DFT results

compound; space group; case; method; remark; result; experimental value
Janus SnSSe; -; free-standing 2D crystal, 2 layers thick; PBE+D3; -; computed energy band gap 0.77 eV; SnSSe (alloy, P-3m1): band gap 1.59 eV (nanostructure, diffuse reflectance)
GaAl3PAs3; Cm; (010) surface, 6.0 Å thick layer; SCAN; doubtful: it includes the strain energy of another functional's geometry; surface formation energy 0.93 J/m2; -